Simulation summary

formula & space group & system & theory & remark & calculated bandgap energy [eV] & experiment \\
\hline
CSi$_3$ & P2/m & - & r2SCAN+rVV10 & - & 0.00 & - \\
ordered MgSe$_{0.5}$Te$_{0.5}$ & P3m1 & - & r2SCAN0 & - & 3.62 & - \\
Sc$_2$AlHg & Fm-3m & - & HSE06 & - & 0.00 & - \\
columbium (Nb) & Im-3m & uniaxial ε_[001] = +1.5%, ε$_⊥$ = 0 & HSE03+SOC & - & 0.00 & unstrained Nb (Im-3m): band gap 0 eV (a metal, no gap) \\
ordered In$_{0.2}$Ga$_{0.8}$Sb & I-4 & - & HISS+SOC & - & 0.68 & - \\
Al$_3$AsSb$_2$ & P6$_3$mc & - & HISS & - & 1.38 & - \\
B$_2$NP & I-42d & -2% uniaxial strain parallel to [100] & WC & - & 2.02 & - \\
V$_4$GaSnC$_2$ & P-6m2 & - & AM05 & - & 0.00 & - \\
AISe (AgInSe$_2$) & R-3m & - & HSE06 & doubtful & 0.26 & AgInSe2 (I-42d): band gap 1.2 eV (polycrystal, 295 K, optical transmittance) \\
germanium disulphide (GeS$_2$) & Fdd2 & shear strain of +4.5% between the [001] and [010] directions & PBE0 & - & 4.32 & unstrained GeS2 (phase not stated): band gap 3.4 eV \\
ordered PbSe$_{0.8}$Te$_{0.2}$ & R-3m & - & LDA & - & 0.36 & - \\
chalcopyrite copper indium disulfide & - & - & PBEsol0 & - & 1.78 & band gap 1.5 eV (chalcopyrite) \\
CClN & Pmmn & - & rMGGAC & - & 6.90 & - \\
Y6C2NO3 & C2/m & at 2 GPa & LDA & - & 0.00 & - \\
NaGaIn$_2$Br$_6$ & R-3 & in the NaGaIn$_2$Cl$_6$ lattice & DD-PBE0 & - & 2.62 & - \\
Sn$_3$Se$_4$Te$_2$ & C2/m & - & HSE06+D3(BJ) & - & 0.00 & - \\